According to BEEF-vdW, Tl4Nb2S11 [P-1] has a cell volume per atom of 29.3 Å3/atom. When it is measured, the volume is 25.44 Å³/atom (diffraction). According to revPBE+D3, chalcopyrite AgInS2 [I-42d] has a cell volume per atom of 24.0 Å3/atom. Experiment gives it a volume of 24.16 Å³/atom (diffraction).